crystal & space group & case & expt. & method & result \\
\hline
cubic P$_{4}$O$_{6}$ & #217 & - & P4O6 (P21/m): volume 16.60 Å³/atom (diffraction) & r2SCAN & V/N 20.9 Å3/atom \\
orthorhombic PbCl$_{2}$ & - & - & volume 25.91 Å³/atom (diffraction) & r²SCAN+rVV10 & V/N 25.8 Å3/atom \\
orthorhombic Na$_{2}$MgCl$_{4}$ & #55 & - & - & r2SCAN & V/N 22.2 Å3/atom \\
Mg4Rh4Ir4Si8H & Fmm2 & no spin & - & r2SCAN & E$_{f}$ -0.66 eV/atom \\